DFT results

In3Ga4BP8 [P3m1] was studied in MS-PBEl (remark: doubtful: the gap is so narrow that the bands may be crossed or inverted), where its calculated min. direct gap equals 0.053 eV.
Within PBE0-1/3+SOC, orthorhombic C$_2$HBr$_5$ [Pnma] (at p = 1.5 GPa) is found to have a calculated min. direct gap of 5.460 eV.
triclinic C$_9$H$_7$N$_5$ [P$\bar{1}$] (at p = 3 GPa) was studied in HSE06+D3, where its calculated min. direct gap equals 4.549 eV.
triclinic C$_{38}$H$_{52}$N$_2$Se$_2$ [P$\bar{1}$] was studied in HSE06+D3, where its calculated min. direct gap equals 2.372 eV.
Within HSE06+D3, monoclinic C$_{14}$H$_8$S$_2$ [P2$_1$/c] is found to have a calculated min. direct gap of 3.505 eV and a reciprocal of the direction-averaged inverse hole effective mass of 2.934 m₀.
trigonal Al$_2$GaP$_3$ [P3m1] ([0001] axis strained uniaxially by +1.6%) was studied in DFT (r2SCAN), where its calculated min. direct gap equals 2.554 eV.
monoclinic Al$_4$BInP$_6$ [Cm] was studied in MN15, where its calculated min. direct gap equals 3.092 eV and its median optical excitation energy equals 7.237 eV.
orthorhombic carbon subsulfide (C$_3$S$_2$) [Cmce] (+1.5% shear deformation between [100] and [010]) was studied in DFT (LDA), where its calculated min. direct gap equals 2.181 eV.
Within SCAN+rVV10, tetragonal CaO$_6$Sn$_2$Sr [P4/mmm] is found to have a calculated min. direct gap of 2.431 eV.
K3TaSeTe3 [R3m] (+0.5% uniaxial strain along [0001]) was studied in revM11, where its calculated min. direct gap equals 6.276 eV.
Within mBEEF, triclinic C$_3$H$_6$N$_{10}$O$_3$ [P1] (at p = 6 GPa) is found to have a calculated min. direct gap of 1.725 eV.
monoclinic C$_6$H$_{20}$Cl$_2$N$_2$O$_{10}$ [C2/c] (at p = 6 GPa) was studied in HSE06+D3(BJ), where its calculated min. direct gap equals 8.243 eV.
SbCl5 [P21/c] (at 3 GPa) was studied in HSE06+D3(BJ), where its calculated min. direct gap equals 2.942 eV and its reciprocal of the direction-averaged inverse hole effective mass equals 2.066 m₀.
tetragonal aluminum vanadate (AlVO$_4$) [I4$_1$/amd] (lattice parameters set to ScVO$_4$ values) was studied in N12-SX, where its calculated min. direct gap equals 4.183 eV and its median optical excitation energy equals 7.638 eV.
Ir2Sn2SeS [Pc] (+2.4% biaxial strain in the (010) plane) was studied in TPSSh, where its calculated min. direct gap equals 1.250 eV.
C12H14N4O6Cd [P-1] was studied in rev-vdW-DF2, where its calculated min. direct gap equals 2.533 eV.
orthorhombic C$_3$H$_{20}$N$_4$Te$_{10}$ [Fmm2] was studied in HSE06+D3, where its calculated min. direct gap equals 1.144 eV.
orthorhombic hafnium oxide (HfO$_2$) [Pbcn] ([001] axis strained uniaxially by -1.5%) was studied in GLLB-SC, where its calculated min. direct gap equals 7.967 eV. Experiment gives unstrained HfO2 (monoclinic, P21/c) a smallest direct gap of 5.61 eV (powder, 300 K, diffuse reflectance).
Within hybrid DFT (HSE06), monoclinic lithium orthovanadate (Li$_3$VO$_4$) [C2/m] is found to have a calculated min. direct gap of 2.243 eV. In experiments on Li3VO4 (Pmn21), the optical gap is 3.87 eV (single crystal, UV-visible transmission edge).
triclinic C$_{28}$H$_{26}$N$_4$S$_4$ [P$\bar{1}$] (at p = 4.5 GPa) was studied in r2SCAN+D3(BJ), where its calculated min. direct gap equals 0.837 eV.
Within RS-DDH, triclinic C$_6$H$_2$B$_2$Cl$_2$S$_4$ [P$\bar{1}$] is found to have a calculated min. direct gap of 5.224 eV.
C10H8I2N2Pt [C2/c] (at 1.5 GPa) was studied in DD-r2SCANH, where its calculated min. direct gap equals 3.293 eV.
Within DFT-PBEsol, Cd5SSeTe3 [R3m] (remark: doubtful: the gap is so narrow that the bands may be crossed or inverted) is found to have a calculated min. direct gap of 0.110 eV.
orthorhombic zinc gallate (ZnGa$_2$O$_4$) [Cmcm] was studied in DFT (LDA), where its calculated min. direct gap equals 2.004 eV.
tetragonal NbO$_5$V [P4/nmm] ([100] axis strained uniaxially by +0.75%) was studied in r2SCAN+rVV10, where its calculated min. direct gap equals 1.575 eV.
Within hybrid DFT (HSE06), SrCa2N2 [P-3m1] is found to have a calculated min. direct gap of 2.941 eV and a reciprocal of the direction-averaged inverse hole effective mass of 1.392 m₀.
rhombohedral Cd$_2$HfO$_6$Ti [R3] ([0001] axis strained uniaxially by +3%) was studied in hybrid DFT (HSE06), where its calculated min. direct gap equals 4.565 eV, its elastic strain energy equals 5.317 meV per atom and its uniaxial stress (+ tensile, − compressive) equals 4.842 GPa.
Within ωB97X, Mg6NAsBi2 [Fm-3m] is found to have a calculated min. direct gap of 4.109 eV.
Within B1WC, zircon-type scandium vanadate is found to have a calculated min. direct gap of 4.078 eV. In the lab, ScVO4 (I41/amd) shows an optical gap of 3.49 eV (77 K, lowest band of the luminescence excitation spectrum).
Within evGW0@r2SCAN, Ba3HfSnO7 [I4mm] is found to have a calculated min. direct gap of 5.152 eV.
Within r2SCAN+rVV10, SiSb4Se7 [P-3m1] is found to have a calculated min. direct gap of 0.180 eV.
ReO3-type scandium fluoride was studied in DFT (r2SCAN), where its calculated min. direct gap equals 7.779 eV.